Simulation summary

NaCl-type scandium bismuthide(001) slab, slab thickness = 5.9 Å by BLYP -> surface energy 0.31 J/m2
α-cristobalite SiO2 in P41212, (001) surface, 5.2 Å film by r2SCAN+D3(BJ) -> electron affinity 4.40 eV; vs experiment: SiO2 (amorphous): electron affinity = 0.9 eV (298 K)
cubic LiCa2Tl intermetallic in Fm-3m, No. 225, Ge_Tl defect, 1 of 8 replaced by PBEsol -> substitution energy -0.41 eV
CuPt-type In0.5Al0.5P, V_P^0 defect (next to 1 Al and 3 In), 28-atom host supercell, chemical potentials taken from the elemental phases by optB88-vdW (remark: doubtful: it includes the strain energy of another functional's geometry) -> formation energy 2.25 eV
zirconium monosilicide, slab model of the (010) surface, ca. 10 Å thick, outermost zirconium exchanged for platinum by PBE -> work function 5.01 eV
orthorhombic ordered WGe0.5Si1.5(010) slab in Amm2, No. 38, slab thickness = 9.2 Å by PBE (remark: doubtful) -> density of states within about 0.2 eV of the Fermi level 0.507 states/eV per atom
tetragonal Zr2CN in P4/mmm, No. 123, C_i^0 defect, 32-atom supercell by optB86b-vdW -> density of states within about 0.4 eV of the Fermi level 0.260 states/eV per atom
monoclinic ordered ZnS0.6Se0.4(100) slab in C2, No. 5, slab thickness = 13.0 Å by LDA -> ionization energy 5.70 eV
L10 PdPt in P4/mmm, No. 123 by LDA -> density of states within about 0.2 eV of the Fermi level 1.809 states/eV per atom, mean Fermi velocity 3.389 10⁵ m/s
MnFeGaAs in P21, (001) surface, 14.0 Å film by LDA -> work function 4.59 eV
monoclinic titanium tin sulfide TiSn2S6 in C2/m, No. 12, ultrathin sheet, 2 ML by PBEsol -> electron affinity 5.95 eV
orthorhombic palladium gallium antimonide Pd2GaSb in Pmn2_1, No. 31 by MACE-MPA-0 (machine-learned potential) -> volume 18.2 Å³/atom
fluorite-type LuH2 in Fm-3m, neutral H interstitial, 24-atom cell by r2SCAN -> density of states within about 0.4 eV of the Fermi level 0.165 states/eV per atom
baddeleyite-type NbNO in P2_1/c, No. 14 by PBEsol -> theoretical widest gap near the Fermi level 1.561 eV, theoretical gap between filled and empty levels 1.561 eV; vs experiment: NbNO (P21/c): band gap = 2.1 eV (film)
monoclinic SnSi2GeO8 in P2, No. 3 by PBEsol -> bulk modulus 253 GPa
rhombohedral ordered Zr0.5Ti0.5N in R-3m, No. 166, Hf_Ti defect, 25% Hf doping by PBE -> lattice constant a 3.164 Å, lattice constant c 30.86 Å, mean distance from the doped site to its 6 nearest neighbours 2.238 Å, change in volume per atom 2.620 %
monoclinic ordered NbAs1.5P0.5(010) slab in Cm, No. 8, slab thickness = 10.0 Å by optB86b-vdW (remark: doubtful: it includes the strain energy of another functional's geometry) -> surface energy 1.89 J/m2
hexagonal tantalum molybdenum selenide TaMoSe4 in P-6m2, No. 187, V_Mo^0 defect, 24-atom supercell by r2SCAN -> density of states within about 0.4 eV of the Fermi level 0.650 states/eV per atom
WTiSe4 in Pmma by PBE+D3(BJ) -> volume 20.3 Å³/atom
L10 PdHg by PET-OMAD-S (machine-learned potential) -> volume 16.9 Å³/atom; vs experiment: volume = 16.95 Å³/atom (diffraction)
monoclinic chromium palladium cobalt oxide CrPd3Co2O6(010) slab in C2/m, No. 12, slab thickness = 12.8 Å by PBEsol -> mean distance to the nearest neighbour 1.904 Å, distance between the film's outermost nuclei 11.34 Å, shortest distance between two atoms 1.818 Å
tetragonal yttrium scandium indium nitride YSc3InN5 in I4mm, No. 107, Ba_Y defect, 1 of 5 replaced by PBEsol -> lattice constant a 3.253 Å, lattice constant c 23.56 Å, mean distance from the doped site to its 6 nearest neighbours 2.546 Å, change in volume per atom 2.715 %
orthorhombic SrHfSb2Te2 in Pmm2, No. 25, Hf_i^0 defect, (100) biaxial strain ε = -0.75% (indexed on the ordered crystal's axes), 24 atoms per cell, elemental reference states by SevenNet-l3i5 (machine-learned potential) -> formation energy 0.05 eV
tetragonal copper thallium telluride Cu2TlTe2(101) slab in I4/mmm, No. 139, slab thickness = 7.8 Å by PBE -> theoretical band gap 0.00 eV
β-tin nitride(0001) slab, slab thickness = 3.4 Å by PBEsol -> electron affinity 4.90 eV
Hf2Zr2Se3STe4, ultrathin sheet by PET-MAD-S 1.6 (machine-learned potential) -> energy of mixing from HfZrSe2Te2 and HfZrS2Te2 as such sheets 0.176 meV/atom
Ge2SiH, sheet by HSE06 -> electron affinity 3.31 eV
MoSTe in P-3m1, neutral S vacancy, under +3% of biaxial strain in the (0001) plane (on the ordered crystal's own axes), 24-atom cell by rev-vdW-DF2 -> mean outward shift of the defect site's first shell of neighbours 0.009 Å, largest shift of a host atom 0.122 Å
tetragonal tungsten niobium oxide WNbO4 in P-42_1m, No. 113 by AM05 -> density of states within about 0.4 eV of the Fermi level 0.378 states/eV per atom
monoclinic tin platinum sulfide SnPtS4 in C2/m, No. 12, ultrathin sheet, 3 ML by LDA -> electron affinity 5.38 eV
monoclinic GeSiN2O in Cc, No. 9 by PBEsol -> mean distance from Si to its 4 nearest neighbours 1.714 Å
Ga4AsP3 in P-43m, neutral Ga vacancy, 32-atom cell by PBE -> mean outward shift of the defect site's first shell of neighbours -0.120 Å, largest shift of a host atom 0.304 Å